Calculated properties

compound; space group; system; method; calculated energy gap [eV]; experiment
K2SnGeBr6; R3; on the lattice of Ag2SnGeBr6; hybrid DFT (HSE06); 0.8; -
molybdenum lead oxide (MoPbO4); P213, cubic; -; DD-RSH-CAM; 6.6; -
calcium zinc silicide (CaZnSi); Imma, orthorhombic; in the unit cell of CaAlSi; SG4; 0.0; -
Te2Se; P63mc, hexagonal; +3% [1-100] uniaxial strain; rSCAN; 0.4; -
yttrium ruthenium boride (YRu2B2); I4/mmm, tetragonal; -; hybrid DFT (HSE06); 0.0; -
zinc indium aluminum sulfide (ZnInAlS4); I-4, tetragonal; -; MS1; 2.7; -
CaCdLaAg intermetallic; P4mm, tetragonal; -; hybrid DFT (HSE06); 0.0; -
FeAs2O; Pmc21, orthorhombic; -; HSE06+D3(BJ); 1.5; -
Li3LuSc2Te6; P-31m; -; rMS-RPBEl; 0.9; -
MgZn3Se2Te2; P3m1; -; hybrid DFT (HSE06); 1.4; -
CuAl5; P2/m; on the lattice of AgAl5; MS-PBEl; 0.0; -
orthorhombic RuB2; -; (010) biaxial strain, ε_∥ = +1%, ε_⊥ = 0; hybrid DFT (HSE06); 0.0; unstrained RuB2 (Pmmn): band gap = 0 eV (a metal, no gap)
RbKCa2P2; P4mm; -; evGW0@PBEsol; 2.5; -
ThSi2-type YSi2; -; (110) biaxial strain, ε_∥ = +3%, ε_⊥ = 0; hybrid DFT (HSE06); 0.0; unstrained YSi2 (phase not stated): band gap = 0 eV (metallic, no gap)
Hf2ZnIn intermetallic; P4/mmm, tetragonal; -; DFT (LDA); 0.0; -
MgCdHgZnTe4; Pm, monoclinic; -; hybrid DFT (HSE06); 1.5; -
CuPt-ordered Ga2AsP; -; -; hybrid DFT (HSE06); 1.9; Ga2AsP (alloy, F-43m): band gap = 2.0 eV (300 K)
MgIn2SeS2Te; P1; -; SOGGA11-X; 3.8; -
Sn2Ge2SSe3; Pm, monoclinic; (001) biaxial strain, ε_∥ = +3%, ε_⊥ = 0; hybrid DFT (HSE06); 1.5; -
scandium nitride (Sc3N); P63/mcm, hexagonal; -; HSE12; 0.0; -
barium niobium oxide (Ba2NbO4); I4/mmm, tetragonal; -; hybrid DFT (HSE06); 0.0; -
RhAl3 intermetallic; P4/nmm, tetragonal; -; DFT (LDA); 0.0; -
Ta2NiAl3 intermetallic; P63/mmc, hexagonal; P = 5 GPa; DFT (r2SCAN); 0.0; -
strontium scandium oxide (SrSc2O4); Pnma, orthorhombic; -; RS-DDH; 5.8; -
Cu3TaS3Te; R3m, rhombohedral; -; DD-RSH-CAM; 3.0; -
argyrodite Li6PO5Cl; -; -; hybrid DFT (HSE06); 7.2; -
ZrTiW; Imma; -; HISS; 0.0; -
Y3PdNiCuAl3; P-6; -; optB86b-vdW; 0.0; -
barium silver tin sulfide (BaAg2SnS4); I222, orthorhombic; -; HISS; 1.9; band gap = 1.77 eV (orthorhombic, single crystal)
lithium vanadium sulfide (LiVS3); P1, triclinic; -; hybrid DFT (HSE06); 1.9; -
WZnAl2 intermetallic; I-4m2, tetragonal; (001) biaxial strain, ε = -1%; r2SCAN+rVV10; 0.0; -
Pb3CdTeS3; Pmmm, orthorhombic; -; DFT (r2SCAN); 0.2; -